[r2SCAN+D3(BJ)] Mo2S3Se [No. 44], tungsten on the molybdenum site (W_{Mo}) (next to 2 S and 4 Se), substitution level 1/8: a = 3.203 Å, b lattice parameter = 25.07 Å, lattice parameter c = 5.542 Å, average distance from the impurity site to the 6 nearest atoms = 2.473 Å, relative change in volume per atom = 0.094 %
[DFT-PBEsol] Cs2PdI6 [No. 225]: a = 11.18 Å; vs experiment: a = 11.332 Å (single crystal, single-crystal X-ray diffraction)
[DFT-PBEsol] MoTiC2 [No. 187]: a = 3.569 Å, lattice parameter c = 4.235 Å, theoretical density = 5.966 g/cm³, mean nearest-neighbour distance = 2.060 Å, min. internuclear distance = 2.060 Å
[DFT (r2SCAN)] Föppl-structure lithium peroxide: a = 3.105 Å, lattice parameter c = 7.580 Å; vs experiment: a = 3.164, c = 7.724 Å (diffraction)
[DFT-PBEsol] Sn4S5Se3 [No. 8]: a = 12.75 Å, b lattice parameter = 7.540 Å, lattice parameter c = 7.367 Å, angle between the a and c axes of the conventional cell = 124.6 °
[DFT-PBEsol] SnGe3 [No. 156], aluminum on the germanium site (Al_{Ge}) (site 3 of 9), substitution level 1/27: a = 4.149 Å, lattice parameter c = 20.68 Å, average distance from the impurity site to the 4 nearest atoms = 2.507 Å, relative change in volume per atom = 0.062 %
[DFT (r2SCAN)] PtPdGeSi [No. 31]: a = 3.589 Å, b lattice parameter = 5.724 Å, lattice parameter c = 6.092 Å
[DFT-PBE] Ru2CoSn [No. 225]: a = 6.198 Å
[DFT-PBEsol] MgInAlO4 [No. 160], sodium on the magnesium site (Na_{Mg}), substitution level 1/4: a = 3.296 Å, lattice parameter c = 25.57 Å, average distance from the impurity site to the 4 nearest atoms = 2.146 Å, relative change in volume per atom = 2.242 %
[DFT-PBE] PtPdCd2 [C2/m]: a = 9.074 Å, b lattice parameter = 3.018 Å, lattice parameter c = 5.284 Å
[PBE+D3(BJ)] Ga4TeSeS2 [No. 156], bromine on the selenium site (Br_{Se}), substitution level 1/4: a = 3.787 Å, lattice parameter c = 15.83 Å, average distance from the impurity site to the 3 nearest atoms = 2.728 Å, relative change in volume per atom = 0.562 %
[DFT-PBEsol] MnP-type nickel germanide: a = 5.321 Å, b lattice parameter = 3.439 Å, lattice parameter c = 5.736 Å, theoretical density = 8.311 g/cm³, mean nearest-neighbour distance = 2.324 Å, min. internuclear distance = 2.324 Å; vs experiment: a = 5.381, b = 3.428, c = 5.811 Å (diffraction, on the paper's own axes)